Crystal; Space group; System; Theory; Remark; Calculated band gap E_g [eV]; lab value
Pb3C2Ge; P3m1; -; RPBE; -; 0.00; -
trigonal TaW₃S₇Se; P3m1; -; GFN1-xTB (tight binding); -; 0.00; -
Zr₄SSe₇; -; sheet, in-plane strain: +3%, biaxial; HSE06@PBE; -; 1.78; -
trigonal Al₂NP; P3m1; (0001)-plane biaxial strain: +1.2%; HSE06; -; 0.31; -
tetragonal InPS₄; I4̄; -; PBE0@PBE; -; 4.11; band gap = 3.44 eV
trigonal KZnLaH₆; P3m1; -; r2SCAN; -; 1.91; -
rhombohedral Pb₂SeTe; R3̄m; using the Hg₂SeTe cell parameters; PBE; -; 0.00; unstrained PbSe0.5Te0.5 (alloy, Fm-3m): band gap = 0.3 eV (300 K, optical gap)
monoclinic KLiMn₃O₆; C2; -; HSEsol; doubtful: the run may have ended in a false, metastable or unconverged electronic or spin state; 1.68; -
trigonal titanium disulfide; P3̄m1; (0001)-plane biaxial strain: +2%; PBE+D3(BJ); -; 0.00; unstrained TiS2 (C6, P-3m1): optical gap = 0.7 eV (298 K, Ti1+xS2, x near 0)
monoclinic Ge₂Si₃O₁₀; C2; -; HSE06@PBE; -; 6.60; -
hexagonal AlB₂Sb₃; P6̄m2; -; r2SCAN; -; 0.00; -
kalsilite (KAlSiO₄); P6₃; (112̄0)-plane biaxial strain: -3%; HSE06@PBE; -; 6.34; -
zinc-blende BeS; F-43m; -; r2SCAN; -; 3.59; band gap = 5.5 eV
tetragonal Cs₃TaO₈; I4̄2m; using the Rb₃TaO₈ cell parameters; HSE06@PBE; -; 5.61; -
orthorhombic ScNbZr₂F₆; Amm2; at p = 3 GPa; PBEsol0; -; 0.00; -
orthorhombic Sr₂ZrTiO₆; Pmm2; -; PBEsol+U; -; 2.34; -
hexagonal WMoTe₄; P6̄m2; at p = 4 GPa; GW (G₀W₀@PBE); -; 0.77; -
hexagonal TaRu₂N₃; P6̄m2; -; LDA; -; 0.00; -
rhombohedral Co₃PtSi₄; R3; shear strain of +2.25% between the [112̄0] and [0001] directions; r2SCAN; -; 0.00; -
α-cristobalite silica; P4₁2₁2; (001)-plane biaxial strain: +2.4%; r2SCAN; -; 6.09; unstrained SiO2 (P3221): optical gap = 9.65 eV (low-loss EELS onset)
tetragonal GaAl₄P₅; I4̄; -; PBE; -; 1.65; -
tetragonal GeSb₂Se₄; I4̄m2; at p = 1.5 GPa; mBJ; -; 0.00; -
gallium telluride; -; sheet, uniaxial strain of +1.5% in the sheet plane, transverse to the shortest primitive vector; HSE06@PBE; -; 1.92; -
cubic perovskite PTO; -; starting from the Pm-3m structure; r2SCAN; -; 1.94; -